{"formula": "KTiIO6", "sg": "P312", "xc": "HSE06", "calculated lowest direct bandgap [eV]": 3.99}
{"formula": "cubic antiperovskite Ca3BiN", "xc": "HSE06", "calculated lowest direct bandgap [eV]": 1.05}
{"formula": "SiS4", "sg": "I-42d, no. 122", "xc": "HSE06", "calculated lowest direct bandgap [eV]": 3.11}
{"formula": "Sr3(AsO4)2", "sg": "R-3m", "xc": "HSE06", "calculated lowest direct bandgap [eV]": 6.21}
{"formula": "Na5LuW4O16", "sg": "C2/m, no. 12", "xc": "HSE06", "calculated lowest direct bandgap [eV]": 6.44}
{"formula": "SnSiO4", "sg": "I41/amd, no. 141", "xc": "HSE06", "calculated lowest direct bandgap [eV]": 4.33, "ρ_calc [g/cm^3]": 5.54, "E_hull (compound itself excluded from the hull) [meV/atom]": 176}
{"formula": "Ruddlesden-Popper Ba2PbO4", "xc": "r2SCAN", "calculated lowest direct bandgap [eV]": 2.25}
{"formula": "sodalite-type Cd4Al6O12Te", "xc": "HSE06", "calculated lowest direct bandgap [eV]": 3.89, "calculated electronic band gap E_g with SOC included [eV]": 3.73}
{"formula": "Ag3I2Cl", "sg": "R3m, no. 160", "xc": "HSE06", "calculated lowest direct bandgap [eV]": 2.39}
{"formula": "Y2Cl3", "sg": "C2/m, no. 12", "experiment": "optical gap = 1.14 eV (at room temperature, from optical reflectance, on a pressed powder)", "xc": "HSE06", "calculated lowest direct bandgap [eV]": 1.33}
{"formula": "Ba5Hf3Sb2O15", "sg": "R3m", "xc": "r2SCAN", "calculated lowest direct bandgap [eV]": 2.66}
{"formula": "MgCN2", "sg": "P63/mmc, no. 194", "xc": "HSE06", "calculated lowest direct bandgap [eV]": 5.39}
{"formula": "FeZrS", "sg": "F-43m, no. 216", "xc": "HSE06", "calculated lowest direct bandgap [eV]": 2.14}
{"formula": "BiSiBr5", "sg": "P21/m, no. 11", "xc": "r²SCAN+D4", "calculated lowest direct bandgap [eV]": 2.53}
{"formula": "NaNH2", "sg": "C2/c, no. 15", "xc": "HSE06", "calculated lowest direct bandgap [eV]": 3.89}
{"formula": "ScAlN2", "sg": "R-3m, no. 166", "xc": "HSE06", "calculated lowest direct bandgap [eV]": 3.88}
{"formula": "SrSnF4", "sg": "P4/nmm, no. 129", "xc": "HSE06", "calculated lowest direct bandgap [eV]": 4.53}
{"formula": "TlAgSe", "sg": "Pnma, no. 62", "xc": "HSE06", "calculated lowest direct bandgap [eV]": 1.23}
{"formula": "vacancy-ordered double perovskite Cs2TiCl6", "xc": "r²SCAN+rVV10", "calculated lowest direct bandgap [eV]": 2.54}
{"formula": "LiBTe2", "sg": "I-42d, no. 122", "xc": "HSE06", "calculated lowest direct bandgap [eV]": 1.85}
{"formula": "YOCl", "sg": "R-3m", "xc": "HSE06", "calculated lowest direct bandgap [eV]": 6.26}
{"formula": "Lu2(CN2)3", "sg": "R-3c, no. 167", "xc": "HSE06", "calculated lowest direct bandgap [eV]": 5.50}
{"formula": "NaAsF6", "sg": "R-3, no. 148", "xc": "r²SCAN+rVV10", "calculated lowest direct bandgap [eV]": 6.75}
{"formula": "LiMg4Sb3", "sg": "R-3m, no. 166", "xc": "r2SCAN", "calculated lowest direct bandgap [eV]": 1.31}